## CaO<sub>8</sub>SnTa<sub>2</sub> (space group C2/c), spin polarisation off
r2SCAN+rVV10 results
formation energy: -2.91 eV per atom

## La4CuMn3P3O4Te (space group P4/nmm)
DFT-HSE06 results
theoretical least direct gap: 1.28 eV

## Cu<sub>3</sub>Te (space group Cm)
the learned potential PET-MAD, at its own relaxed structure and not DFT's results
volume in a learned potential, at its own relaxed structure: 17.59 Å³ per atom
formation energy in a learned potential, at its own relaxed structures: 0.002 eV per atom
energy above rivals in a learned potential, at its own relaxed structures: 56 meV per atom

## Se<sub>5</sub>SnZn<sub>3</sub> (space group P3m1)
r2SCAN+rVV10 results
density: 5.53 g/cm³
energy above competing phases: 18 meV/atom
cohesive energy: 3.13 eV/atom
states at Fermi level: 0.06 per eV per atom

## GaO<sub>6</sub>Ti<sub>3</sub> (space group P-1)
r2SCAN+U results
volume: 11.5 Å³ per atom

## Ir<sub>2</sub>O<sub>7</sub>Ru (space group P2<sub>1</sub>2<sub>1</sub>2)
r2SCAN+rVV10 results
volume: 10.4 Å³ per atom

## Zr (space group Fmmm), spin polarisation off
DFT-r2SCAN results
density: 6.49 g/cm³
cohesive energy: 5.58 eV/atom
states at Fermi level: 0.793 per eV per atom
measured: Zr (P63/mmc): cohesive energy 611 kJ/mol (298 K); Zr (α, P63/mmc): density 6.5 g/cm³

## (10-12) CoIr surface (space group P6<sub>3</sub>/mmc)
DFT-r2SCAN results
surface energy: 2.51 J/m²

## La2PdGe2 (space group I41/amd)
DFT-PBEsol results
volume: 23.9 Å³ per atom

## AsSb (space group P2/m)
DFT-r2SCAN results
bulk modulus: 29 GPa

## BiTa<sub>2</sub>V (space group P4<sub>2</sub>/mmc)
r2SCAN+rVV10 results
net magnetic moment: 0.00 μB per atom

## LaF (space group I4/mmm)
DFT-r2SCAN results
formation energy: -2.80 eV per atom

## BrCo<sub>2</sub>N (space group C2)
r2SCAN+rVV10 results
largest atomic moment: 1.92 μB
magnetisation: 0.00 T
lead of parallel spins over the best other order: -179 meV per magnetic atom

## Co<sub>4</sub>Fe<sub>2</sub>Si<sub>6</sub>Y<sub>3</sub> (space group C2/m)
DFT-r2SCAN results
net magnetic moment: 0.00 μB per atom

## Mg2MnAl3 (space group Pmna)
DFT-r2SCAN results
density: 2.96 g/cm³
cohesive energy: 3.02 eV/atom
states at Fermi level: 0.465 per eV per atom

## BiFr<sub>3</sub>KPt<sub>2</sub>Sb<sub>3</sub> (space group Pm)
r2SCAN+rVV10 results
theoretical band gap: 0.74 eV

## Al<sub>3</sub>Cu<sub>5</sub>Hf<sub>5</sub>Ni<sub>7</sub> (space group R3m)
DFT-PBEsol results
shear modulus: 42 GPa
Young's modulus: 116 GPa

## Cu<sub>2</sub>Hf<sub>5</sub>Pd<sub>6</sub>Ti<sub>12</sub> (space group I4/mmm)
DFT-PBEsol results
formation energy: -0.35 eV per atom

## Co<sub>5</sub>Ga<sub>8</sub> (space group Pm-3m)
DFT-r2SCAN results
remark: the magnetic order is undecided
largest atomic moment: 1.02 μB
magnetisation: 0.07 T
size of the spin polarisation at Fermi level: 8 %

## troilite (FeS) (space group P-62c)
DFT-r2SCAN results
density: 4.84 g/cm³
energy above competing phases: 42 meV/atom
cohesive energy: 4.31 eV/atom
measured: density 4.84 g/cm³ (given as specific gravity); FeS (NiAs type, P63/mmc): cohesive energy 4.14 eV per atom

## chalcopyrite As<sub>2</sub>MgSi
DFT-HSE06 results
theoretical band gap: 1.82 eV
measured: optical gap 1.83 eV (at an unstated temperature)

## B<sub>2</sub>O<sub>2</sub>S (space group P-1)
DFT-r2SCAN results
formation energy: -1.84 eV per atom

## Li2YSc6ZrV2N11 (space group Pm), double counting: fixed, bands: r2scan, kelvin: 600
r2SCAN+DMFT at 600 K with a fixed double counting, paramagnetic results
paramagnet's gap by DMFT: 0.0 eV
paramagnet's largest lasting local moment along one axis by DMFT: 1.26 μB
largest instantaneous local moment along one axis by DMFT: 2.03 μB

## InMnO<sub>5</sub>Y (space group Pbam)
PET-OMat, harmonic, on a structure that the potential relaxed and DFT didn't results
lowest optical phonon at Γ (negative if imaginary) by a learned potential: 57 cm⁻¹
highest phonon at Γ without the LO shift by a learned potential: 690 cm⁻¹
lowest phonon among the waves that double the cell (negative if imaginary) by a learned potential: 46 cm⁻¹
most imaginary phonon (negative, or 0 if there is none) by a learned potential: 0 cm⁻¹
top of the phonon spectrum by a learned potential: 692 cm⁻¹
mean phonon frequency by a learned potential: 345 cm⁻¹

## HgThMoSe6 (space group P-62c)
r2SCAN+rVV10 results
density: 8.25 g/cm³
energy above competing phases: 368 meV/atom
cohesive energy: 3.90 eV/atom
states at Fermi level: 0.38 per eV per atom

## BeScON (space group P3m1)
DFT-r2SCAN results
net magnetic moment: 0.00 μB per atom

## (02-21) NbPdRh<sub>2</sub> surface (space group R-3m)
DFT-r2SCAN results
surface energy: 2.39 J/m²

## C<sub>2</sub>SiZr<sub>3</sub> (space group P6<sub>3</sub>/mmc)
DFT-r2SCAN results
net magnetic moment: 0.00 μB per atom

## CaPb<sub>2</sub>Po<sub>2</sub>SnTe<sub>2</sub> (space group Pmmm)
r2SCAN+rVV10 results
bulk modulus: 43 GPa

## BeHgO<sub>2</sub> (space group P2<sub>1</sub>)
r2SCAN+rVV10 results
theoretical band gap: 1.76 eV

## Si<sub>2</sub>SnZr<sub>6</sub> (space group P-62m)
DFT-r2SCAN results
density: 6.39 g/cm³
energy above competing phases: 37 meV/atom
cohesive energy: 5.91 eV/atom
states at Fermi level: 0.39 per eV per atom

## Hf<sub>2</sub>N<sub>2</sub>Te (space group Cmc2<sub>1</sub>)
DFT-HSE06 results
volume: 22.1 Å³ per atom